Computed values

* Mg$_2$Mn$_2$N (magnesium manganese nitride) (P4/mmm, tetragonal): LDA DOS within ~0.4 eV of E$_F$ 0.784 states/eV per atom, largest local spin magnetic moment μ$_{spin}$ 2.959 Bohr magnetons
* Cs$_4$TiGeCl$_{12}$ (R$\bar{3}$m, rhombohedral): PBEsol static k value 6.4
* VSSe (P3m1, trigonal): PBE+D3(BJ) unit-cell edge length a 3.222 Å, unit cell dimension c 17.38 Å, crystal density 5.163 g/cc, mean NN distance 2.394 Å, minimum first-shell distance around S 2.328 Å, longest S bond length in the first coordination shell 2.351 Å
* cubic V$_4$GaS$_8$, +2.4% uniaxial strain along [001], other dimensions held: PBE (remark: doubtful: the average over energy may be far from the value at the Fermi level itself, and can even change the other way) DOS within ~0.4 eV of E$_F$ 0.408 states/eV per atom, DOS spin polarization near E$_F$ -29.53 %
* cubic PbTiO$_3$, started as Pmmm: PBEsol (remark: doubtful) crystal density 8.345 g/cc [experimental value: PbTiO3 (P4mm): density = 7.78 g/cm³ (ceramic)]
* Ru2Cu (I4/mcm): PBEsol heat of formation 0.46 eV/atom
* Ge$_2$CO$_6$ (C222, orthorhombic), on the lattice of Si2CO6: HSE06@PBE calculated minimum vertical band gap 6.009 eV
* ordered Ta$_{0.5}$Nb$_{0.5}$P (P$\bar{6}$m2, hexagonal), +0.75% biaxial strain in the (0001) plane: PBEsol strain along the (0001) plane normal -0.557 %
* CaCu5-type LaNi$_5$, +1% biaxial strain in the (0001) plane, other dimensions held: LDA DOS within ~0.2 eV of E$_F$ 1.022 states/eV per atom, DOS spin polarization near E$_F$ -24.66 %, largest local spin magnetic moment μ$_{spin}$ 0.288 Bohr magnetons, elastic strain energy 3.213 meV per atom, half-trace of the in-plane stress tensor (compression negative) 3.668 GPa
* TiS$_2$ (titanium sulfide) (P$\bar{3}$m1, trigonal), +2.25% uniaxial strain along [11-20]: PBE+D3(BJ) unit-cell edge length a 3.365 Å, unit cell dimension c 5.493 Å, crystal density 3.409 g/cc, mean NN distance 2.403 Å, minimum first-shell distance around S 2.403 Å, longest S bond length in the first coordination shell 2.421 Å [experimental value: unstrained TiS2 (hexagonal layered, P-3m1): a = 3.408, c = 5.699 Å (powder); unstrained TiS2 (hexagonal, P-3m1): density = 3.22 g/cm³]
* ordered Ge$_{0.5}$Sn$_{0.5}$S$_{0.5}$Te$_{0.5}$ (P4/mmm, tetragonal): PET-OMat-S (machine-learned potential) (remark: without LO-TO splitting) highest Γ-point phonon frequency 110 cm-1
* GeSe, 2D slab, +4.8% uniaxial strain along a shortest lattice vector, other dimensions held: HSEsol calculated minimum vertical band gap 1.435 eV
* Na$_3$BrI$_2$ (P$\bar{3}$m1, trigonal), +3% biaxial strain in the (0001) plane, other dimensions held: GW (G0W0 from PBE) calculated minimum vertical band gap 5.272 eV
* BaSrF4 (P4/mmm): GW (G0W0 from PBE) calculated band-gap energy 9.48 eV
* SnSSe (C2/m): r2SCAN (remark: doubtful: it includes the strain energy of another functional's geometry) heat of formation -0.45 eV/atom
* DyMnSi (Pnma): PBE crystal density 7.677 g/cc, mean NN distance 2.573 Å, unit-cell edge length a 7.051 Å, cell parameter along the b axis 4.196 Å, unit cell dimension c 7.180 Å, mean Mn-site bond distance (CN = 4) 2.497 Å